{"compound": "Pb2HfTiO6", "space_group": "Fm-3m", "method": "r2SCAN", "mh* (harmonic average over directions) [mₑ]": 0.477}
{"compound": "WMoS3Se", "system": "sheet, +2% uniaxial strain in its plane, at right angles to a shortest lattice vector", "method": "mTASK", "remark": "doubtful", "mh* (harmonic average over directions) [mₑ]": 1.921}
{"compound": "SrSnF6", "space_group": "R-3m", "method": "vdW-DF2", "mh* (harmonic average over directions) [mₑ]": 2.880}
{"compound": "Sr3Mg2Ag2P4", "space_group": "P-3m1", "method": "BLYP", "mh* (harmonic average over directions) [mₑ]": 0.147}
{"compound": "Sn2ZrPbO6", "space_group": "P4mm", "system": "at 2.5 GPa", "method": "HSE06", "remark": "doubtful", "mh* (harmonic average over directions) [mₑ]": 0.709}
{"compound": "C28H16N2", "space_group": "C2/c", "system": "+2.4% shear strain between [010] and [001]", "method": "HSE06+D3(BJ)", "remark": "doubtful", "mh* (harmonic average over directions) [mₑ]": 5.717}
{"compound": "La3Ag3Sb4", "space_group": "I-43d", "method": "LMBJ", "mh* (harmonic average over directions) [mₑ]": 0.588}
{"compound": "Ba2CoZnO2S2", "space_group": "P3m1", "system": "+1.2% biaxial strain in the (0001) plane", "method": "r2SCAN", "mh* (harmonic average over directions) [mₑ]": 2.998, "maximum local spin moment [Bohr magnetons]": 2.510, "strain energy per atom [meV/atom]": 1.899, "average in-plane stress (tensile positive) [GPa]": 1.248}
{"compound": "C2H6Hg", "space_group": "P21/c", "system": "+3.38% shear strain between [001] and [010]", "method": "vdW-DF2", "remark": "doubtful", "mh* (harmonic average over directions) [mₑ]": 1.981}
{"compound": "C8H2Cl4O4", "space_group": "C2/m", "system": "at 6 GPa", "method": "LDA", "mh* (harmonic average over directions) [mₑ]": 2.761}
{"compound": "ordered InSe0.25S0.75", "space_group": "Cm", "method": "MGGAC", "mh* (harmonic average over directions) [mₑ]": 0.403}
{"compound": "thiourea phase I (CH4N2S)", "method": "PBEsol+D3", "mh* (harmonic average over directions) [mₑ]": 1.610}
{"compound": "AgCd2GaS4", "space_group": "Pmn21", "system": "-4.5% biaxial strain in the (001) plane", "method": "r2SCAN", "mh* (harmonic average over directions) [mₑ]": 0.489, "strain energy per atom [meV/atom]": 30.71, "average in-plane stress (tensile positive) [GPa]": -4.517}
{"compound": "NaCuBi2O2S2", "space_group": "P-4m2", "method": "PBEsol+D3(BJ)", "mh* (harmonic average over directions) [mₑ]": 0.818}
{"compound": "Sc2Ge2O5", "space_group": "P-3m1", "method": "PBEsol", "remark": "doubtful", "mh* (harmonic average over directions) [mₑ]": 0.990}
{"compound": "LuGaO3", "space_group": "Pm-3m", "method": "vdW-DF-C09", "mh* (harmonic average over directions) [mₑ]": 0.768, "polycrystalline shear modulus in the Voigt-Reuss-Hill approximation [GPa]": 106.5, "VRH Young's modulus [GPa]": 271.0, "elastic stiffness constant C11 [GPa]": 361.0, "elastic stiffness constant C12 [GPa]": 116.0}
{"compound": "pyrochlore-type In2Si2O7", "system": "+5.4% shear strain between [001] and [110]", "method": "r2SCAN", "remark": "doubtful", "mh* (harmonic average over directions) [mₑ]": 1.686}
{"compound": "Ca3SrNb2O9", "space_group": "P-3m1", "method": "optB86b-vdW", "remark": "doubtful", "mh* (harmonic average over directions) [mₑ]": 1.900}
{"compound": "MgMoN2", "space_group": "P63/mmc", "system": "+0.5% uniaxial strain along [11-20]", "method": "PBEsol", "mh* (harmonic average over directions) [mₑ]": 0.409, "strain energy per atom [meV/atom]": 0.313, "uniaxial stress σ (positive in tension) [GPa]": 2.493}
{"compound": "H3GaNF3", "space_group": "Aem2", "system": "+2.25% biaxial strain in the (010) plane", "method": "WC", "remark": "doubtful", "mh* (harmonic average over directions) [mₑ]": 3.140}
{"compound": "WSe2", "space_group": "P-6m2", "system": "at 0.5 GPa", "method": "MS-PBEl", "mh* (harmonic average over directions) [mₑ]": 0.961, "lab value": "WSe2 (monolayer, P63/mmc): hole mass = 0.45 m_e (monolayer, temperature dependence of Shubnikov-de Haas oscillation amplitude)"}
{"compound": "C9H5N", "space_group": "P-1", "system": "at 2 GPa", "method": "HSE06+D3(BJ)", "remark": "doubtful", "mh* (harmonic average over directions) [mₑ]": 3.005}
{"compound": "BaHOBr", "space_group": "P63mc", "method": "LDA", "remark": "doubtful", "mh* (harmonic average over directions) [mₑ]": 1.796}
{"compound": "C7H3F2As", "space_group": "P21/m", "method": "r²SCAN+D3(BJ)", "remark": "doubtful", "mh* (harmonic average over directions) [mₑ]": 2.817}